Calculated properties

Calculations on C6H10Cl4N4Pt in P-1 (at 1 GPa) with HSE06+D3 yield a computed bandgap of 3.9 eV.

With PBEsol+DMFT, we obtain for Fe2Co2Al3Si in P4/mmm (+2% uniaxial deformation along [001]) a computed bandgap of 0.0 eV.

With HSE06, we obtain for Hf5Bi4 in I4/m (ε_biax = -0.8% in the (001) plane) a computed bandgap of 0.0 eV.

Calculations on In7GaN5Sb3 in R3m with HISS yield a computed bandgap of 0.0 eV.

With rMS-RPBEl, we obtain for TiCr3C2N2 in C2/m a computed bandgap of 0.0 eV.

With DD-RSH-CAM, we obtain for Mg3SnSi2O8 in C2/m (ε_biax = -1% in the (100) plane) a computed bandgap of 4.3 eV.

With r²SCAN, we obtain for Na2BePbP2 in P3m1 ((0001)-plane biaxial strain: -3%, cell clamped out of plane) a computed bandgap of 0.3 eV.

With rMS-RPBEl, we obtain for Nb3C4 in Immm (in the Nb3B4 lattice) a computed bandgap of 0.0 eV.

With HSE12, we obtain for PdCo3GeSi3 in R3 (at 20 GPa) a computed bandgap of 0.0 eV.

With rMS-RPBEl, we obtain for In2Sc3Ga2N7 in I4mm a computed bandgap of 0.5 eV.

Calculations on CO2 (carbon dioxide) in Pbcn with DD-r2SCANH yield a computed bandgap of 12.0 eV.

Calculations on Hf12Te3S in P1 (+3.6% biaxial strain in the (001) plane, other dimensions held) with rev-vdW-DF2 yield a computed bandgap of 0.0 eV.

Calculations on Cd4Mg3S6Se in R3m with HSE06 yield a computed bandgap of 2.6 eV.

With r2SCAN+SOC, we obtain for Ti4CoCu in P4/mmm a computed bandgap of 0.0 eV.

With rVV10, we obtain for Si2H2Cl4 in P2_1/c a computed bandgap of 4.4 eV.

With PBEsol, we obtain for TiGa2 in Cmmm (-1.2% uniaxial deformation along [010]) a computed bandgap of 0.0 eV.

Calculations on Ta3W2Co in Cmmm with r²SCAN yield a computed bandgap of 0.0 eV.

Calculations on CNAS (Ca3Al3Si2NbO14) with r²SCAN yield a computed bandgap of 4.5 eV.

With HSE06, we obtain for CaZrTeO6 in P312 a computed bandgap of 4.7 eV.

With TPSS, we obtain for TiRuRhAl in F-43m (ε_biax = +2.4% in the (110) plane) a computed bandgap of 0.0 eV.

Calculations on MnCoSb3 in Cmmm (in the MnCoBi3 lattice) with PBEsol+DMFT yield a computed bandgap of 0.0 eV.

With PBE0, we obtain for BaAgBi in P63/mmc (-1.5% biaxial strain in the (11-20) plane) (remark: doubtful: the k-points may have missed a band edge, or a crossing of bands) a computed bandgap of 0.5 eV.

Measurements on unstrained GaSb0.5As0.5 (alloy, F-43m) find a band gap of 0.81 eV. Calculations on ordered GaSb0.5As0.5 in P-6m2 (in the Al2SbAs lattice) with HSE06 yield a computed bandgap of 0.0 eV.

Calculations on PdPt4Ni3 in I4/mmm ((110)-plane biaxial strain: +1.5%, cell clamped out of plane) with HSE06 yield a computed bandgap of 0.0 eV.

Calculations on C5H5NTe3 in P-1 (at 1.5 GPa) with PBE0-1/3 (remark: doubtful) yield a computed bandgap of 1.8 eV.

Calculations on Ag2ZnO4 in Fd-3m with revTPSS (remark: doubtful: a missing or small moment may come from starting with too little spin, or none) yield a computed bandgap of 0.0 eV.

With HSE06, we obtain for LiCu8 in I4/mmm a computed bandgap of 0.0 eV.

Measurements on unstrained SnTe (Fm-3m) find a band gap of 0.2 eV. With r2SCAN+rVV10, we obtain for SnTe (tin monotelluride) in Pnma (+0.5% uniaxial deformation along [010]) a computed bandgap of 0.3 eV.

Calculations on Rh3IrAl4 in P4/mmm (ε_biax = +2% in the (110) plane) with LDA yield a computed bandgap of 0.0 eV.

Calculations on YbSb2O4I in P4/mmm with r²SCAN (remark: 4f levels left out) yield a computed bandgap of 0.0 eV.

Calculations on LuNi2Si3 in I4/mmm with MS2 yield a computed bandgap of 0.0 eV.

Calculations on RaCrS2 in P4/nmm (ε_biax = +3% in the (001) plane) with TASK yield a computed bandgap of 0.0 eV.